trigonal TlAlMo2O8 (P-3m1) by r2SCAN+rVV10 => calculated density 4.76 g/cc, cohesive energy 5.66 eV per atom
cubic antiperovskite Ca3SnO by DFT-r2SCAN => bulk modulus K 60 GPa
hexagonal K2TiSi3O9 (P63/m) by DFT-r2SCAN => ΔE_f -3.0 eV per atom [expt.: formation enthalpy -4395.1 kJ/mol (wadeite, 298 K, drop-solution calorimetry)]
trigonal NaGaH4 (P31c) by r2SCAN+rVV10 => theoretical energy band gap 4.2 eV
LiTi2Al3 (Cmmm) by DFT-PBEsol => frequency of the softest optical mode at the Brillouin-zone center 190 1/cm, maximum phonon frequency ω_max at the Gamma point (no NAC) 451 1/cm, r.m.s. frequency √⟨ω²⟩ of the vibrational modes 284 1/cm
TaNiH2 (Cmcm) by DFT-r2SCAN => magnetization M 0.0 Bohr magnetons per atom
cubic Rb2NaSbF6 (Fm-3m) by DFT-r2SCAN => cell volume per atom 17 Å^3/atom
rhombohedral NaTaTeS (R3m) by DFT-r2SCAN => magnetization M 0.0 Bohr magnetons per atom
orthorhombic Ag2CrO4 (Fddd) by r2SCAN+rVV10 => ΔE_f -1.2 eV per atom [expt.: Ag2CrO4 (Pnma): formation enthalpy -712.1 kJ/mol (298 K)]
NaSrPtH6 (F-43m) by DFT-PBEsol => theoretical energy band gap 0.0 eV
tetragonal NbB2 (I41/amd) by PBEsol, at 300 K with vibrations => mean atomic volume at room temperature from the PBEsol functional with lattice vibrations 9.18 Å^3/atom
orthorhombic CaBi2Sb2O9 (Fmm2) by DFT-r2SCAN => electron effective mass for density of states calculations 0.77 m_0, effective electron mass m_n* in the direction of lowest mass 0.33 m_0, maximum directional electron effective mass 15.85 m_0, CB to CB+1 separation ΔE at the CBM k-point 1.66 eV, m*_DOS,h 5.37 m_0, minimum eigenvalue of the hole effective-mass tensor 1.63 m_0
hexagonal Rb2GeF6 (P63mc) by r2SCAN, for one domain at 0 K => absolute value of the piezoelectric charge constant d_33 along the c axis 1.1 pC/N
cubic Li3Sn4 (Im-3m) by DFT-r2SCAN => magnetization M 0.0 Bohr magnetons per atom
monoclinic SrGa4O7 (C2/c) by DFT-r2SCAN => cell volume per atom 14 Å^3/atom [expt.: volume 14.11 Å³/atom (diffraction)]
tetragonal LiTeI (P41) by r2SCAN+rVV10 => magnetization M 0.0 Bohr magnetons per atom
cubic Cs3TlCl4 (Pm-3m) by DFT-HSE06 => theoretical E_g^dir 4.84 eV
orthorhombic Ti2WB4 (Imm2) by DFT-r2SCAN => ΔE_f -0.9 eV per atom
monoclinic ScI3Cl2 (C2/m) by r2SCAN, of the electrons alone, at long wavelengths => birefringence Δn 0.185, real part of the refractive index 1.916
trigonal Zr2PCl2 (P-3m1) by r2SCAN+rVV10 => transport spin polarisation P_t (negative for minority spin) 0.0 %, root-mean-square band velocity at E_F 7.71 10⁵ m/s, ħω_p (minimum over directions) 0.46 eV, ρλ product 20.4 10⁻¹⁶ Ω m², product of bulk resistivity and mean free path along the most favourable axis 13.6 10⁻¹⁶ Ω m², largest plasma energy ħω_p along any direction 5.37 eV
rhombohedral V5Al2H3 (R-3m) by DFT-r2SCAN => maximum phonon frequency ω_max at the Gamma point (no NAC) 1043 1/cm, frequency of the lowest-lying optical mode 43 1/cm, frequency of H vibrating in phase with its periodic images 1015 1/cm
tetragonal Lu2IrHg (P4/mmm) by DFT-r2SCAN => calculated density 14.58 g/cc, energy relative to competing phases -9 meV/atom, cohesive energy 4.85 eV per atom, DOS at the Fermi level 0.58 per eV per atom
orthorhombic PdS2 (Pbca) by r2SCAN+rVV10 => calculated density 4.95 g/cc, energy relative to competing phases -30 meV/atom, cohesive energy 3.88 eV per atom [expt.: density 4.75 g/cm³]
orthorhombic NiNb2S5 (Cmcm) by r2SCAN+rVV10, from the Fermi surface => mean intraband plasma frequency 0.80 eV
tetragonal NaYTiO4 (P-421m) by DFT-r2SCAN => magnetization M 0.0 Bohr magnetons per atom
CsCl-type CsH, temperature: 300, carriers: holes, doping: 19 by DFT-r2SCAN => hole drift mobility along the second-best axis at room temperature from AMSET 117 cm² V⁻¹ s⁻¹, relative contribution of polar optical phonons to hole scattering in the pure crystal at room temperature 95 %, Fröhlich scattering rate for holes in the pristine material at room temperature 24.6 per ps, AMSET-calculated mobility at room temperature for a hole concentration of 10¹⁹ cm⁻³ 85 cm² V⁻¹ s⁻¹, hole conductivity σ_p from AMSET (10¹⁹ holes/cm³, 300 K) 136 S/cm, dimensionless figure of merit at room temperature, optimized over hole concentration, for an assumed phonon thermal conductivity 0.13
PdGe3P4 (I-42m) by a learned potential, quasi-harmonic to first order, on a structure that the potential relaxed and DFT didn't => average linear thermal expansion coefficient at room temperature (machine-learning potential) 6.1 10⁻⁶/K, mean linear thermal expansion coefficient from 300 to 1000 K predicted by a machine-learning potential 7.0 10⁻⁶/K, average Grüneisen parameter at room temperature from a machine-learning potential 0.89, MLIP-predicted isochoric thermal pressure coefficient at room temperature 1.64 MPa/K, linear thermal expansion coefficient along the a axis at room temperature from a machine-learning potential 6.6 10⁻⁶/K, α_b (300 K, MLIP) 6.6 10⁻⁶/K
hexagonal Li2Ir (P6/mmm) by phonons alone in r2SCAN, at 300 K => electron mean free path λ at room temperature (r2SCAN) 34.6 nm
MgP2O6 (C2/c), temperature: 300 by Boltzmann equation in PET-MAD, on a structure that the potential relaxed and DFT didn't => mean phonon thermal conductivity κ_ph at room temperature from the Peierls-Boltzmann equation with a learned interatomic potential 6.38 W/m·K, maximum directional lattice thermal conductivity κ_lat at room temperature (BTE with MLIP force constants) 11.21 W/m·K, MLIP-BTE phonon thermal conductivity at room temperature, minimised over all directions 3.24 W/m·K, max/min LTC anisotropy at room temperature (MLIP-BTE) 3.46, mean lattice contribution to the thermal conductivity at room temperature with all elements monoisotopic (Boltzmann equation, machine-learnt potential) 6.41 W/m·K, phonon ⟨Γ/ω⟩ at room temperature (MLIP, BTE) 1.6 %
tetragonal ZrCuSiP (P4/nmm) by DFT-r2SCAN => magnetization M 0.0 Bohr magnetons per atom
tetragonal KICl4 (I4/mcm) by G0W0@r2SCAN (with r2SCAN's spin-orbit coupling added) => theoretical direct bandgap E_g,dir (G0W0 with SOC) 4.66 eV, theoretical ΔE_g (direct minus fundamental, SOC-corrected G0W0) 0.00 eV
rhombohedral Ga3Si2P3 (R3m) by DFT-r2SCAN => ΔE_f -0.4 eV per atom